{"compound": "SbSeBr (antimony selenobromide)", "space_group": "P6₃mc", "method": "rev-vdW-DF2", "cell volume per atom [Å³/atom]": 30}
{"compound": "PbGeSi₄N₈", "space_group": "I4̄", "system": "+1.5% [100]/[001] shear strain", "method": "GFN1-xTB (tight binding)", "ΔE vs. the undeformed cell [meV atom⁻¹]": 0.759, "shearing stress [GPa]": 1.391}
{"compound": "Al₂GeO₂", "space_group": "I4/mmm", "system": "keeping the Sc₂GeO₂ lattice", "method": "r2SCAN", "electronic density of states near the Fermi level (within about 0.2 eV) [states/eV per atom]": 0.284}
{"compound": "CN₆O", "space_group": "Pnma", "system": "at 1 GPa", "method": "r2SCAN+D3(BJ)", "unit-cell parameter a [Å]": 5.277, "b lattice parameter [Å]": 5.391, "lattice parameter c [Å]": 13.55, "calculated density [g cm⁻³]": 1.931, "average nearest-neighbor distance [Å]": 1.180, "shortest bond length from O to its first coordination sphere [Å]": 1.217, "experiment": "CN6O (Pnma): a = 5.431, b = 5.797, c = 13.8 Å (150 K, diffraction, on the paper's own axes)"}
{"compound": "Cu₅Zn₄In", "space_group": "P4/mmm", "system": "+1.6% [110] uniaxial strain, lateral dimensions fixed", "method": "PBEsol", "electronic density of states near the Fermi level (within about 0.2 eV) [states/eV per atom]": 0.234, "ΔE vs. the undeformed cell [meV atom⁻¹]": 2.288, "uniaxial stress (tension positive) [GPa]": 3.330}
{"compound": "BeHg₃S₄", "space_group": "P4̄3m", "system": "-1.2% (001) biaxial strain", "method": "HSE06", "theoretical minimum direct band gap [eV]": 1.533, "reciprocal of the direction-averaged inverse hole effective mass [m_0]": 0.827, "ΔE vs. the undeformed cell [meV atom⁻¹]": 1.510, "mean biaxial stress (tension positive) [GPa]": -0.894}
{"compound": "PbSe (lead selenide)", "space_group": "I4/mmm", "method": "r2SCAN+rVV10", "bulk modulus B_0 [GPa]": 54, "experiment": "PbSe (Fm-3m): bulk modulus = 48.5 GPa"}
{"compound": "RhAgF₆", "space_group": "R3̄", "method": "r2SCAN", "E_f [eV atom⁻¹]": -1.6}
{"compound": "TaW₄", "space_group": "I4/m", "method": "PET-OMat-S (machine-learned potential)", "cell volume per atom [Å³/atom]": 17}
{"compound": "TiRuSi", "space_group": "Pnma", "system": "-2% uniaxial strain along [010]", "method": "AM05", "remark": "doubtful: the average over energy may be far from the value at the Fermi level itself, and can even change the other way", "electronic density of states near the Fermi level (within about 0.4 eV) [states/eV per atom]": 0.632}
{"compound": "Mn₅Fe₂Pd₇", "space_group": "P4/mmm", "method": "PBEsol", "remark": "not the ground state", "theoretical band gap [eV]": 0.0}
{"compound": "ScSiTe₃", "space_group": "P3̄1m", "method": "DD-PBE0", "theoretical band gap [eV]": 1.1}
{"compound": "Ge₂Sb₂Se₅", "space_group": "P3̄m1", "system": "[11̄00] axis strained uniaxially by +1%", "method": "rev-vdW-DF2", "ΔE vs. the undeformed cell [meV atom⁻¹]": 0.482, "uniaxial stress (tension positive) [GPa]": 0.609}
{"compound": "SiGe₂", "space_group": "C222₁", "method": "SevenNet-0 (machine-learned potential)", "bulk modulus B_0 [GPa]": 50}
{"compound": "ordered Mg₀.₂₅Hg₀.₅Zn₀.₂₅Te", "space_group": "Pmm2", "method": "AM05", "cell volume per atom [Å³/atom]": 32}
{"compound": "MgLu2B6", "space_group": "P6/mmm", "system": "P6/mmm order with 67% unlike pairs", "method": "r2SCAN", "electronic density of states near the Fermi level (within about 0.4 eV) [states/eV per atom]": 0.226}
{"compound": "Ba₂SbTaO₆", "space_group": "C2/m", "method": "HSE06", "calculated density [g cm⁻³]": 7.341, "average nearest-neighbor distance [Å]": 2.166, "unit-cell parameter a [Å]": 10.36, "b lattice parameter [Å]": 5.980, "lattice parameter c [Å]": 6.029, "conventional-cell β [°]": 125.4}
{"compound": "Ge3Si2C", "space_group": "P3m1", "method": "r2SCAN", "E_f [eV atom⁻¹]": 0.4}
{"compound": "RuAu₇", "space_group": "Fm3̄m", "system": "keeping the RuIr₇ lattice", "method": "HSE06", "electronic density of states near the Fermi level (within about 0.2 eV) [states/eV per atom]": 0.494, "max. atomic spin moment m_s [μB]": 0.001}
{"compound": "BaCaHgP₂", "space_group": "P1", "system": "P1 atomic arrangement with 64% mixed pairs", "method": "PET-MAD-S 1.6+D3(BJ) (machine-learned potential)", "cell volume per atom [Å³/atom]": 27}
{"compound": "CsBi2", "space_group": "Fd-3m", "method": "r2SCAN", "cell volume per atom [Å³/atom]": 39}
{"compound": "HfZr₅C₃N₃", "space_group": "Cm", "system": "(001) plane strained biaxially by -3.6%, remaining dimensions unchanged", "method": "LAK", "electronic density of states near the Fermi level (within about 0.4 eV) [states/eV per atom]": 0.254}
{"compound": "VMnCoCu", "space_group": "Pmmm", "method": "PBEsol", "remark": "doubtful", "lowest Γ-point phonon frequency excluding acoustic modes (imaginary reported as negative) [cm⁻¹]": 184.9}
{"compound": "BeAl₂SiN₄", "space_group": "I4̄2m", "method": "PET-OMat-S (machine-learned potential)", "elastic stiffness coefficient c44 [GPa]": 191.2, "Hill-averaged Poisson ratio": 0.218, "polycrystalline longitudinal sound velocity [km/s]": 11.10, "speed of sound (shear waves, polycrystal) [km/s]": 6.663, "Debye temperature Θ_D from the average sound velocity [K]": 1033}